Calculations on rock-salt hafnium mononitride with rev-vdW-DF2 (remark: without LO-TO splitting) yield an ω$_{max}$(Γ) of 502 cm-1.
With PBEsol, we obtain for zinc telluride (F-43m) ((001) biaxial strain, ε$_∥$ = +2.25%, ε$_⊥$ = 0) (remark: without LO-TO splitting) an ω$_{max}$(Γ) of 167 cm-1. In the lab, unstrained ZnTe (zinc blende, F-43m) shows a highest zone-centre phonon of 177 cm⁻¹ (single crystal, 300 K, off-resonance Raman).